DFT results

Compound & Symmetry & System & lab value & Functional & Result \\
\hline
tetragonal TlPb2BiO4 & P4mm, tetragonal & - & - & HSE06 & calculated lowest direct bandgap 1.84 eV \\
Zn2PdIrS5 & P1 & - & - & r2SCAN+rVV10 & ρ 5.94 g/cm3; E_hull (compound itself excluded from the hull) 127 meV atom⁻¹; cohesive energy of the solid 4.01 eV per atom \\
monoclinic Pu5AgHg2 & P2/m, monoclinic & - & - & r²SCAN & ρ 13.56 g/cm3; E_hull (compound itself excluded from the hull) 45 meV atom⁻¹; cohesive energy of the solid 2.67 eV per atom; total DOS at the Fermi energy 1.28 per eV per atom \\
Tl2Sn2TaO5 & Cmmm & - & - & r²SCAN & V/N 21.0 Å³/atom \\
tetragonal V2Mn & I4/mmm, tetragonal & - & - & r²SCAN & V/N 12.4 Å³/atom \\
hexagonal Cr2CN(10-10) & P6_3/mmc, hexagonal & - & - & r²SCAN & vacuum work function 4.35 eV \\
triclinic YCoGaTe5 & P-1, triclinic & - & - & r2SCAN+rVV10 & magnetic moment per atom 0.00 μ_B/atom \\
FeSi2 & P4/mmm & - & volume 12.88 Å³/atom (diffraction) & OFR2 & V/N 12.2 Å³/atom \\
triclinic NbGe5 & P-1, triclinic & - & - & r²SCAN & ρ 6.38 g/cm3; E_hull (compound itself excluded from the hull) 108 meV atom⁻¹; cohesive energy of the solid 4.36 eV per atom; total DOS at the Fermi energy 0.18 per eV per atom \\
rhombohedral scandium(III) sulfide & R-3, rhombohedral & - & - & r²SCAN & V/N 21.7 Å³/atom \\
tetragonal Sr3PtN2S2 & P4/mmm, tetragonal & - & - & r²SCAN & ρ 5.21 g/cm3; E_hull (compound itself excluded from the hull) 226 meV atom⁻¹; cohesive energy of the solid 4.64 eV per atom \\
monoclinic Na4MgIn2TiSe2S6 & C2/m, monoclinic & - & - & HSE06 & magnetic moment per atom 0.00 μ_B/atom \\
orthorhombic Th2CoNi9 & Immm, orthorhombic & - & - & r²SCAN & ΔE_f -0.33 eV per atom \\
tetragonal PdTiO4 & I-4m2, tetragonal & - & - & r2SCANh & calculated lowest direct bandgap 0.95 eV; calculated E_g (with SOC) 0.72 eV; ρ 5.19 g/cm3; E_hull (compound itself excluded from the hull) 152 meV atom⁻¹ \\
tetragonal W5Ga & P4/nmm, tetragonal & without spin polarization & - & r²SCAN & ΔE_f 0.05 eV per atom \\
clinoenstatite (magnesium metasilicate) & P2_1/c, monoclinic & - & formation enthalpy -3.203 eV/atom (298.15 K, critically selected from calorimetric and equilibrium data) & r²SCAN & ΔE_f -3.07 eV per atom \\